| crystal | space group | method | remark | result | measured |
|---|---|---|---|---|---|
| perovskite lanthanum rhodate | - | r2SCAN | - | volume 12.5 Å³ per atom | volume 12.43 Å³/atom (294 K, diffraction) |
| OsRhGeP7 | P1 | r2SCAN | - | magnetization M 0.00 μ_B/atom | - |
| cubic Ca$_{2}$Hg$_{3}$In$_{3}$ | Im$\bar{3}$m, cubic | r2SCAN | - | ΔE$_{f}$ -0.40 eV per atom | - |
| tetragonal Li$_{2}$CoAl$_{2}$ | I4/mmm, tetragonal | PBE | - | ΔE$_{f}$ -0.30 eV per atom | - |
| tetragonal Na$_{2}$Tl$_{5}$ | P4/mbm, tetragonal | r2SCAN | - | magnetization M 0.00 μ_B/atom | - |
| triclinic NaBeCl$_{3}$ | P$\bar{1}$, triclinic | r2SCAN0 | - | magnetization M 0.00 μ_B/atom | - |
| Hg3Au2S4 | Pban | r2SCAN+rVV10 | - | ΔE$_{f}$ -0.14 eV per atom | - |
| tetragonal K$_{2}$CoF$_{5}$ | P4/mmm, tetragonal | r2SCAN | - | magnetization M 0.00 μ_B/atom | - |
| triclinic La$_{2}$Pt$_{3}$Si | P$\bar{1}$, triclinic | r2SCAN | - | theoretical density 11.46 g cm⁻³; energy above the convex hull of competing phases 34 meV atom⁻¹; atomization energy per atom 6.14 eV per atom; electronic DOS g(E$_{F}$) 0.48 per eV per atom | - |
| CsCoMnS3 | C2221 | r2SCAN+rVV10 | - | magnetization M 0.00 μ_B/atom | - |
| rhombohedral Cd$_{2}$MnTiO$_{6}$ | R3, rhombohedral | PBE | - | ΔE$_{f}$ -1.84 eV per atom | - |
| orthorhombic antimony | Cmce, orthorhombic | r2SCAN+rVV10 | - | theoretical density 6.33 g cm⁻³; energy above the convex hull of competing phases 39 meV atom⁻¹; atomization energy per atom 2.76 eV per atom; electronic DOS g(E$_{F}$) 0.09 per eV per atom | Sb (R-3m): density 6.7 g/cm³ (cast), cohesive energy 264.4 kJ/mol |
| orthorhombic iron(III) oxide | Ibca, orthorhombic | r2SCAN+U | - | magnetization M 0.00 μ_B/atom | Fe2O3 (γ, Fd-3m): saturation moment per atom 0.46 μB (extrapolated to 0 K) |
| RbTaCl6 | C2/c | r2SCAN+rVV10 | - | ΔE$_{f}$ -1.89 eV per atom | RbTaCl6 (phase not stated): formation enthalpy -1363.9 kJ/mol (single crystal, 298 K) |
| Mn6Fe3Si3O16 | C2 | r2SCAN | the magnetic order is undecided | largest atomic magnetic moment 4.04 μ_B; magnetization 0.00 T; energy of the lowest non-ferromagnetic order relative to the ferromagnetic state -147 meV per magnetic atom | - |
| Nd3GaO6 | Cmc21 | HSE06 | - | volume 14.9 Å³ per atom | volume 14.77 Å³/atom (diffraction) |